crystal; symmetry; case; method; average volume per atom [Å3/atom]; lab value
YPb2; Cmcm; -1.5% biaxial strain in the (100) plane; HSEsol+SOC; 26.8; unstrained YPb2 (Cmcm): volume 27.77 Å³/atom (diffraction)
CdIn4As4Se; #160; -; DFT-PBEsol; 28.2; -
InGa2AlO6; R-3; +1.5% biaxial strain in the (0001) plane; DFT-PBEsol; 10.8; -
SrLaAuGa; #216; -; DFT-PBEsol; 26.3; -